Bi3Sb2AsSe3Te6, sheet / HSEsol (remark: doubtful: it includes the strain energy of another functional's geometry) / enthalpy of mixing from the two-dimensional end members BiSbSeTe2 and BiAsSeTe2 of the same structure type: 9.875 meV atom⁻¹
TiO, (11-20)-oriented film, ≈8 Å thick, Ti → Si substitution at the outermost Ti sites / PBEsol / average nearest-neighbour interatomic distance: 1.995 Å / separation of the outermost nuclei along the surface normal: 7.208 Å / nearest-neighbor distance between a substituted site and the rest of the film: 1.884 Å
Sb6SSe4Te4, Si-for-Sb substitution (Si(Sb)) (site 3 of 4) in a sheet, dopant: Si, 16.7% / r2SCAN+D3(BJ)-ATM / highest spin moment of any atom: 0.163 μ_B
H2MnO2 (C2/m, #12) / rSCAN / highest spin moment of any atom: 4.555 μ_B [measured: H2MnO2 (P-3m1): ordered moment 4.95 μB (for Mn, at a low temperature)]
Al2Ga3As3Sb2 (R3m, #160), (11-20) surface, 6.2 Å thick film / PBE+D3(BJ) / valence band maximum below the vacuum level: 4.84 eV
Hg5AgScZr (Amm2, #38) / r²SCAN / theoretical density: 12.44 g/cm³ / average nearest-neighbour interatomic distance: 2.979 Å / lattice constant a: 4.778 Å / cell length b: 6.493 Å / c lattice constant: 10.73 Å / mean bond length at the Hg site for 12-fold coordination: 3.097 Å
Ta3Al3N8 (Pm, #6) / PBEsol / lattice constant a: 7.757 Å / cell length b: 3.322 Å / c lattice constant: 8.033 Å
WSeTe (P-3m1), sheet, 2 layers / rev-vdW-DF2 (remark: doubtful) / valence band maximum below the vacuum level: 5.36 eV
ZnMgTe2 (R3m, #160) / SevenNet-0 (machine-learned potential) / atomic volume: 31.9 Å^3/atom
AlGa3P3As (R3m, #160), (11-20) surface, 7.8 Å thick film / PBEsol / valence band maximum below the vacuum level: 5.36 eV
NiCoGeSi (Pmc2_1, #26) / PET-OMat-S (machine-learned potential) / atomic volume: 12.7 Å^3/atom
CoSb3 skutterudite, Ni-for-Co substitution (Ni(Co)), dopant: Ni, 25% / PBE / lattice constant a: 9.147 Å / mean dopant-site bond length (CN = 6): 2.579 Å / relative change in volume per atom: 1.201 %
zincblende MgSe (F-43m, #216) / PET-MAD-S 1.6 (machine-learned potential) / atomic volume: 26.4 Å^3/atom
TiHfSe4, Cl-for-Se substitution (Cl(Se)) (next to 2 Hf and 1 Ti) in a sheet, dopant: Cl, 4.17% / PBE / separation of the outermost nuclei along the surface normal: 3.251 Å / mean dopant-site bond length (CN = 3): 2.679 Å / relative change in area per atom: 0.105 %
PbSO3 (P2_1/m, #11) / HSE06@PBE / theoretical E_g: 4.43 eV
nitratine (NaNO3) (R-3c), Mg substituting for Na, 1 in 8 / PET-MAD-S 1.6 (machine-learned potential) / substitution energy E_sub: -1.31 eV